Computed values

Q: What does r2SCAN+U give for CeMn3O12Rh4 [Im-3, No. 204]?
A: The volume per atom is 10.7 Å3/atom.

Task: estimate the r2SCAN+D4 result for Cl2H3OP [P1, No. 1].
Answer: ρ_calc 1.76 g/cm3

Task: estimate the r2SCAN+rVV10 result for LiAlS2 [I-42d].
Answer: ρ_calc 2.08 g/cm3, ΔE vs. competing phases -77 meV per atom and atomisation energy per atom 4.35 eV atom⁻¹

Task: estimate the r2SCAN result for Na3NbO4 [P-43m, No. 215].
Answer: net spin moment 0.00 μB per atom

Q: What does r2SCAN give for PbPtSr3 [Pnma, No. 62]?
A: The net spin moment is 0.00 μB per atom.

Task: estimate the HSE06 result for CuBe2AlSe4 [P2221].
Answer: ΔE_f -0.84 eV atom⁻¹

Task: estimate the r2SCAN+rVV10 result for AuBr3ClK [P-1, No. 2].
Answer: ΔE_f -0.92 eV atom⁻¹

Task: estimate the r2SCAN result for MgO4W [F-43m, No. 216].
Answer: volume per atom 26.1 Å3/atom
As measured, MgO4W (P2/c) has a volume of 10.98 Å³/atom (diffraction).

Task: estimate the r2SCAN result for AsSbSi2 [R3m, No. 160].
Answer: ρ_calc 3.96 g/cm3, ΔE vs. competing phases 107 meV per atom and atomisation energy per atom 3.64 eV atom⁻¹

Q: What does r2SCAN give for CoGe2Mn2 [I4/mmm, No. 139]?
A: The ρ_calc is 7.69 g/cm3, the ΔE vs. competing phases is 226 meV per atom, the atomisation energy per atom is 3.77 eV atom⁻¹ and the D(E_F) is 0.44 per eV per atom.

Task: estimate the r2SCAN result for KAg3F3 [C2/m].
Answer: computed band gap 0.00 eV

Task: estimate the r2SCAN result for EuO6P2Sr [P3m1, No. 156].
Answer: volume per atom 14.0 Å3/atom

Task: estimate the r2SCAN result for Ga2NiU [Cmcm, No. 63].
Answer: ΔE_f -0.40 eV atom⁻¹

Q: What does r2SCANh give for CsTeO2F [Cm]?
A: The computed minimum vertical gap between the valence and conduction bands is 3.44 eV and the ρ_calc is 4.88 g/cm3.

Task: estimate the r2SCAN result for Co2O5P [I4_1/amd, No. 141].
Answer: volume per atom 10.7 Å3/atom

Q: What does r2SCAN give for Cs2KNiO3 [P2_1/m, No. 11]?
A: The computed minimum vertical gap between the valence and conduction bands is 0.86 eV.